[SevenNet-l3i5+D3(BJ) (machine-learned potential)] Ca6SO2Cl6 (space group P-31m, #162): formation energy = -2.56 eV per atom
[DFT (PBEsol)] Ca2LaCuSe4 (space group Cmmm, #65): formation energy = -1.53 eV per atom
[RPA@r2SCAN] LaSH (space group P-6m2, #187) (remark: doubtful: it includes the strain energy of another functional's geometry): formation energy = -1.78 eV per atom
[DFT (PBEsol)] B2 VRu (space group Pm-3m, #221): formation energy = -0.22 eV per atom
[vdW-DF] SnW2Se8 (space group P-3m1, #164) (remark: doubtful: it includes the strain energy of another functional's geometry): formation energy = -0.02 eV per atom
[r2SCAN+D3(BJ)] ZrRe3S5Te3 (space group P3m1): formation energy = -0.41 eV per atom
[r2SCAN+rVV10] InGa6Sb4As3 (space group R3m, #160) (remark: doubtful: it includes the strain energy of another functional's geometry): formation energy = -0.23 eV per atom
[DFT (PBEsol)] ordered Zn0.8Hg0.2O (space group I4/m, #87): formation energy = -1.09 eV per atom
[vdW-DF2] BaCo2Ga5 (space group Immm) (remark: doubtful: it includes the strain energy of another functional's geometry): formation energy = -0.20 eV per atom
[r2SCAN meta-GGA] Mg3Y2Lu2Co2 (space group C2/m, #12), ordering with C2/m symmetry, 75% of pairs unlike: formation energy = -0.10 eV per atom
[r2SCAN meta-GGA] KF5 (space group I41/amd): formation energy = -0.99 eV per atom
[DFT (PBEsol)] full-Heusler VCo2Ga: formation energy = -0.34 eV per atom; vs observed: formation enthalpy -113.6 kJ/mol (powder, 298 K, high-temperature direct synthesis calorimetry)
[DFT (PBEsol)] Cu2NiSn3 (space group Cmmm, #65): formation energy = -0.07 eV per atom
[r2SCAN+D3(BJ)] Al3B5N5P3 (space group P3m1, #156) (remark: doubtful): formation energy = -0.32 eV per atom
[r2SCAN meta-GGA] Ba3Al2O6 (space group I4/mmm): formation energy = -3.06 eV per atom; vs observed: Ba3Al2O6 (Pa-3): formation enthalpy -3508.3 kJ/mol (298 K)
[DFT (PBEsol)] CaV3O8 (space group P2_1/m, #11): formation energy = -2.55 eV per atom
[BEEF-vdW] SrWF6 (space group Fm-3m), started as Fm-3m: formation energy = -2.97 eV per atom
[SevenNet-0+D3(BJ) (machine-learned potential)] C8H2Cl4O4 (space group C2/m, #12): formation energy = -0.54 eV per atom
[DFT (PBEsol)] PdAuCu2In8 (space group I4/mmm, #139): formation energy = -0.18 eV per atom
[TM] In5SnSb2AsTe (space group P1, #1) (remark: doubtful: it includes the strain energy of another functional's geometry): formation energy = -0.05 eV per atom
[DFT (PBEsol)] CuNi5Sb2 (space group I4/mmm, #139): formation energy = -0.13 eV per atom
[optB88-vdW] Sc2Ir3In2 (space group R3m, #160) (remark: doubtful: it includes the strain energy of another functional's geometry): formation energy = -0.59 eV per atom
[r2SCAN meta-GGA] SrMoS4 (space group I4_1/amd, #141): formation energy = -1.17 eV per atom
[HSE06 hybrid DFT] LaInH6 (space group R-3m, #166): formation energy = 0.00 eV per atom